Calculated properties

crystal & space group & measured & functional & remark & result \\
\hline
Ti3ReFe4 & Im-3m & - & DFT (LDA) & - & site magnetic moment (max.) 0.70 μ_B; magnetic polarization J 0.28 T; absolute value of the spin polarization at E$_F$ 65 %; ferromagnetic stabilization energy relative to the lowest competing magnetic order 25 meV per magnetic atom \\
Ag$_3$Co$_2$F$_{10}$ & No. 2 & - & DFT (r2SCAN) & the magnetic order is undecided & site magnetic moment (max.) 3.00 μ_B; magnetic polarization J 0.00 T; ferromagnetic stabilization energy relative to the lowest competing magnetic order -19 meV per magnetic atom \\
RbEuNb$_2$O$_6$ & No. 225 & - & DFT (r2SCAN) & - & site magnetic moment (max.) 6.78 μ_B; magnetic polarization J 0.60 T; absolute value of the spin polarization at E$_F$ 16 %; ferromagnetic stabilization energy relative to the lowest competing magnetic order 1 meV per magnetic atom \\
CrSeI & No. 59 & - & DFT (r2SCAN) & the magnetic order is undecided & site magnetic moment (max.) 2.95 μ_B; magnetic polarization J 0.40 T; ferromagnetic stabilization energy relative to the lowest competing magnetic order 0.2 meV per magnetic atom \\
ReB2-type manganese diboride & - & MnB2 (AlB2 type, P6/mmm): saturation moment per atom = 0.0833 μB (bulk magnetic measurements); MnB2 (P6/mmm): ordered moment = 2.6 μB (for Mn, 77 K) & DFT (r2SCAN) & - & site magnetic moment (max.) 0.60 μ_B; magnetic polarization J 0.00 T; absolute value of the spin polarization at E$_F$ 0.0 %; ferromagnetic stabilization energy relative to the lowest competing magnetic order -11 meV per magnetic atom \\
Cr2VMoO8 & C2 & - & r²SCAN+U & - & site magnetic moment (max.) 2.37 μ_B; magnetic polarization J 0.66 T \\
CuMg4Ni2O8 & P-1 & - & DFT (r2SCAN) & - & site magnetic moment (max.) 1.65 μ_B; magnetic polarization J 0.00 T; ferromagnetic stabilization energy relative to the lowest competing magnetic order -4.7 meV per magnetic atom \\
NaVO2 & I41/a & NaVO2 (C2/m): ordered moment = 0.98 μB (powder, for V) & r²SCAN+U & - & site magnetic moment (max.) 1.52 μ_B; magnetic polarization J 0.00 T; ferromagnetic stabilization energy relative to the lowest competing magnetic order -12 meV per magnetic atom \\
Na4CuO2I2 & Ibam & - & DFT (r2SCAN) & - & site magnetic moment (max.) 0.60 μ_B; magnetic polarization J 0.00 T; ferromagnetic stabilization energy relative to the lowest competing magnetic order -14.1 meV per magnetic atom \\
lithium nickel phosphate & No. 74 & LiNiPO4 (Pnma): ordered moment = 2.2 μB (for Ni, give or take 0.2, at 5 K, by neutron diffraction, on a single crystal) & r²SCAN+U & - & site magnetic moment (max.) 1.71 μ_B; magnetic polarization J 0.00 T; ferromagnetic stabilization energy relative to the lowest competing magnetic order -10 meV per magnetic atom \\
BaLaFe$_8$ & No. 164 & - & DFT (r2SCAN) & the magnetic order is undecided & site magnetic moment (max.) 2.90 μ_B; magnetic polarization J 0.00 T; absolute value of the spin polarization at E$_F$ 0.0 %; ferromagnetic stabilization energy relative to the lowest competing magnetic order -2 meV per magnetic atom \\
CsPdF$_3$ & No. 221 & - & DFT (r2SCAN) & - & site magnetic moment (max.) 1.47 μ_B; magnetic polarization J 0.27 T \\
pyrochlore iron(III) fluoride & - & ordered moment = 3.32 μB (for Fe, by neutron scattering); FeF3 (R-3c): saturation magnetisation = 0.004 T (300 K, weak net moment of antiferromagnet) & PBE+U & - & site magnetic moment (max.) 4.02 μ_B; magnetic polarization J 0.00 T; ferromagnetic stabilization energy relative to the lowest competing magnetic order -97 meV per magnetic atom \\
Li$_7$V$_2$O$_2$Br$_9$ & No. 12 & - & r²SCAN+U+rVV10 & the magnetic order is undecided & site magnetic moment (max.) 1.54 μ_B; magnetic polarization J 0.12 T; ferromagnetic stabilization energy relative to the lowest competing magnetic order 0.0 meV per magnetic atom \\
CaCrO$_2$ & No. 13 & - & DFT (PBE) & - & site magnetic moment (max.) 2.81 μ_B; magnetic polarization J 0.00 T; ferromagnetic stabilization energy relative to the lowest competing magnetic order -167.8 meV per magnetic atom \\
EuSeO$_3$ & No. 2 & - & DFT (r2SCAN) & - & site magnetic moment (max.) 6.70 μ_B; magnetic polarization J 0.93 T; ferromagnetic stabilization energy relative to the lowest competing magnetic order 1 meV per magnetic atom \\